Simulation summary

- O14P4SrV2 [P-1], [010] axis strained uniaxially by -1.5%: DFT-PBEsol longest V bond length in the first coordination shell 2.092 Å, average transverse strain 0.895 %
- AlO4P [P6_3mc], (0001) plane strained biaxially by +2.4%: DFT-PBE out-of-plane strain normal to (0001) -1.863 %
- SSeTe2Zn4 [Pm]: revPBE+D3(BJ) V/N 24.1 A^3/atom
- FeNi [Pmmn], (001) plane strained biaxially by +1%: DFT (LDA) average DOS within approximately ±0.2 eV of the Fermi level 0.940 states/eV per atom, mean Fermi velocity ⟨vF⟩ 2.719 10⁵ m/s, spin polarization ratio near the Fermi energy -50.23 %, maximum local spin moment 2.507 μB; vs observed: unstrained FeNi (alloy, Fm-3m): ordered moment 2.6 μB (for Fe, neutron diffuse scattering)
- Al2CoTi [P3m1]: DFT (r2SCAN) average DOS within approximately ±0.2 eV of the Fermi level 0.634 states/eV per atom, spin polarization ratio near the Fermi energy -12.08 %, maximum local spin moment 0.866 μB
- YLuSi2O7 [C2]: DFT-PBEsol bulk modulus K 148 GPa
- PtS2Se2Zr, two-dimensional (2D) nanosheet, -0.75% in-plane biaxial strain: DFT-PBEsol (remark: doubtful) valence band maximum below the vacuum level 5.29 eV
- NbRu4TaTi2 [P4/mmm], (001) in-plane biaxial strain of +2.4%, no out-of-plane cell relaxation: DFT-PBE average DOS within approximately ±0.2 eV of the Fermi level 0.836 states/eV per atom, average in-plane stress (tensile positive) 10.99 GPa
- N2O3Zr3 [Cmc2_1], (100) plane strained biaxially by -2%: MACE-MPA-0 (machine-learned potential) strain energy Es 8.811 meV per atom, average in-plane stress (tensile positive) -4.925 GPa
- Co4MoRu2W [Amm2]: DFT-PBEsol formation enthalpy -0.10 eV atom⁻¹
- Ti2Mn6B5 [R-3m]: DFT-PBE lattice parameter a 5.723 Å, c-axis length 13.88 Å
- InAl7N8 [Cmmm]: DFT-PBEsol (remark: doubtful) mh* (harmonic average over directions) 0.733 mₑ
- KO6ScZr2 [Pmm2]: PET-OMAD-S (machine-learned potential) V/N 14.1 A^3/atom
- GeSn2Te3 [P-3m1], [0001] axis strained uniaxially by +1%: DFT-PBE lattice parameter a 4.400 Å, c-axis length 11.03 Å, ρ 6.222 g/cc, mean distance to the closest neighbouring atom 3.111 Å, smallest first-neighbour distance of tellurium 3.037 Å, longest Te bond length in the first coordination shell 3.191 Å
- BiFeO3 [Pm-3m]: DFT-PBEsol (remark: doubtful) V/N 11.1 A^3/atom; vs observed: BiFeO3 (R3c): volume 12.47 Å³/atom (295 K, diffraction)
- O3PbTa [Pm-3m]: DFT-PBEsol bulk modulus K 207 GPa
- B2C2InNa [P-3m1], at a pressure of 1.5 GPa: DFT-PBEsol relative volume variation -1.321 %
- Ni4ZnZr [F-43m], [001] axis strained uniaxially by -0.8%: SevenNet-0 (machine-learned potential) V/N 13.0 A^3/atom
- Al2GeO7Si [Cm], (001) plane strained biaxially by -0.75%: DFT-PBEsol lattice parameter a 6.304 Å, lattice parameter b 7.779 Å, c-axis length 4.946 Å, ρ 3.869 g/cc, mean distance to the closest neighbouring atom 1.704 Å, smallest first-neighbour distance of silicon 1.592 Å
- AlCuNi [Cm], [001] axis strained uniaxially by +1.2%: DFT-PBE longest Ni bond length in the first coordination shell 2.745 Å, average transverse strain -0.459 %
- F8Li2Ni3 [R-3m]: DFT (LDA) maximum local spin moment 1.656 μB
- InCu7O4 [R-3m]: DFT-PBE V/N 14.6 A^3/atom
- Li3PTe4 [I-42m]: PET-OMAD-S (machine-learned potential) (remark: doubtful: it relaxed to a cell whose proportions differ from the given one's by over 8%) GH 9.08 GPa, VRH Young's modulus 23.97 GPa, C11 40.76 GPa, C12 13.69 GPa, C13 18.08 GPa, C33 23.74 GPa
- Tl2CoCrF7 [Imma]: PBE+U formation enthalpy -2.50 eV atom⁻¹